CaIn₅N₂ (calcium indium nitride) (P-3m1) / r2SCAN+rVV10 / cell volume per atom 19.6 Å3/atom
Li7TlSe2 (I4/mmm) / GGA-PBE / cell volume per atom 18.4 Å3/atom
YIrC₂ (yttrium iridium carbide) (Amm2) / r²SCAN / cell volume per atom 13.6 Å3/atom
TaVC2 (P63/mmc) / r²SCAN / cell volume per atom 10.0 Å3/atom
ZnMoO₂Br₄ (C2) / r2SCAN+D4 / cell volume per atom 25.1 Å3/atom
Mn₃GaC (manganese gallium carbide) (Pm-3m) / r²SCAN / cell volume per atom 12.6 Å3/atom; vs measured: volume = 11.83 Å³/atom (diffraction)
intermetallic ScPt₂Al (Fm-3m) / r²SCAN / cell volume per atom 16.0 Å3/atom
intermetallic LiPt₂Cu (P2/m) / r²SCAN / cell volume per atom 13.6 Å3/atom